r²SCAN predicts that CsRbThBaS4 (P2/m) has a formation energy per atom of -2.09 eV/atom.

r²SCAN predicts that Ca3SnSe4 (Cmmm) has an a-axis lattice constant of 8.478 Å, a lattice parameter b of 11.97 Å, a lattice parameter c of 4.223 Å, a density of 4.299 g/cm³ and an average distance from each atom to its closest neighbor of 2.978 Å.

N12 gives Cu2ZnTiS4 (I-42m) a theoretical Eg^dir of 0.908 eV.

r2SCANh gives Mg4ZnO5 (R-3m) (-1.6% biaxial strain in the (0001) plane) a theoretical Eg of 5.28 eV.

r²SCAN predicts that Mg3Zn3GeO8 (C2/m) has an average volume per atom of 10.0 Å^3/atom.

PBEsol predicts that BaZnAl3 (I4mm) (remark: without LO-TO splitting) has an ω_max(Γ) of 300 cm⁻¹.

PBEsol gives Ta2TiC3 (I4/mmm) a DOS within ~0.2 eV of EF of 0.309 states/eV per atom, a Hill shear modulus of 229.2 GPa, a VRH Young's modulus of 554.7 GPa, a C11 of 612.2 GPa, a C12 of 227.0 GPa and a C13 of 125.3 GPa.

rVV10 predicts that Tl2Ga2Se3Te (R3m) has an average volume per atom of 30.3 Å^3/atom.

PET-MAD-S 1.6 (machine-learned potential) predicts that SrCaPtZn (F-43m) (remark: without LO-TO splitting) has an ω_max(Γ) of 182 cm⁻¹.

HSE03 gives ZrTi3C4 (Cmmm) a DOS within ~0.2 eV of EF of 0.104 states/eV per atom.

r²SCAN predicts that NiPt (R-3m) (+0.75% biaxial strain in the (10-10) plane) has a lowest ω_opt(Γ) (< 0 if imaginary) of 126.9 cm⁻¹.

MS2 gives ScPdAs (F-43m) an average electron effective mass of 0.50 m_0.

r2SCAN+rVV10 gives Ge2TeSe4S2 (C2) (-3% uniaxial strain along [010], other dimensions held) an average distance from each atom to its closest neighbor of 2.494 Å, a minimum first-shell distance around Se of 2.535 Å and a longest center-to-vertex distance in the Se coordination polyhedron of 2.757 Å.

TM gives Ni2In-type dimagnesium silicide a formation energy per atom of 0.10 eV/atom. Measurements on Mg2Si (Fm-3m) find a formation enthalpy of -67 kJ/mol.

MVS gives TiAl3-type Pd3In (I4/mmm) (+2.25% uniaxial strain along [110]) a DOS within ~0.2 eV of EF of 0.341 states/eV per atom and a Fermi-surface average of vF of 7.633 10⁵ m/s.

PBEsol gives BaSiSe3 (C2/m) a mean high-frequency relative permittivity of 6.493 and a directionally averaged long-wavelength refractive index of 2.548.

r²SCAN predicts that InHOSe (P21/m) has a mean nearest-neighbour distance of Se of 2.443 Å.

r²SCAN predicts that Pb3S2I2 (C2/m) has a harmonic average of the effective mass of holes over crystal directions of 0.410 m_0.

r²SCAN predicts that Y2O2S (C2/c) has a theoretical Eg^dir of 3.618 eV.

B3LYP gives Pb2HfTiO6 (R3) a theoretical Eg^dir of 4.318 eV.

PBEsol predicts that CdHg2Zn3Se6 (Pmm2) (remark: doubtful: the gap is so narrow that the bands may be crossed or inverted) has a theoretical Eg of 0.14 eV.

rev-vdW-DF2 gives SnSTe (C2/m) (-1.6% biaxial strain in the (100) plane) (remark: without LO-TO splitting) an ω_max(Γ) of 271 cm⁻¹.

PBEsol+DMFT predicts that PbRu2O6 (P-31m) has a maximum long-time d-shell magnetic moment in the paramagnetic phase of 0.780 μB, a max. d-shell μ_inst of 1.832 μB and a mass enhancement m*/m of 1.872.

HSE06+D3(BJ) gives HgTlF6 (P-1) a theoretical Eg of 0.00 eV.

B3LYP+SOC predicts that ZnIn2SiP4 (I-42m) has a lowest ω_opt(Γ) (< 0 if imaginary) of 90.14 cm⁻¹.

PET-OMat-S (machine-learned potential) predicts that Al2LaInSi (I4mm) (remark: doubtful: it relaxed to a cell whose proportions differ from the given one's by over 8%) has a bulk modulus K of 64 GPa.

GFN1-xTB (tight binding) gives wurtzite boron monoarsenide (P63mc) (at 8 GPa) a theoretical Eg of 1.80 eV. In the lab, BAs (zincblende, F-43m) at ambient pressure shows a band gap of 1.82 eV.

PBEsol gives GeHfO3 (R3m) a formation energy per atom of -2.57 eV/atom.

HSE06 gives NbFe4Au (F-43m) (on the lattice of ZrFe4Au) a theoretical Eg of 0.00 eV.

SCAN+rVV10 gives In2Ga2Se3Te (Cm) an average volume per atom of 28.3 Å^3/atom.

DD-r2SCANH predicts that Ge4F4I3Br (Cm) has a theoretical Eg of 3.94 eV.

PBEsol predicts that cadmium metatantalate (CdTa2O6) (Imm2) (on the lattice of ZnTa2O6) has a lowest ω_opt(Γ) (< 0 if imaginary) of 101.7 cm⁻¹, a mean high-frequency relative permittivity of 5.703 and a directionally averaged long-wavelength refractive index of 2.388.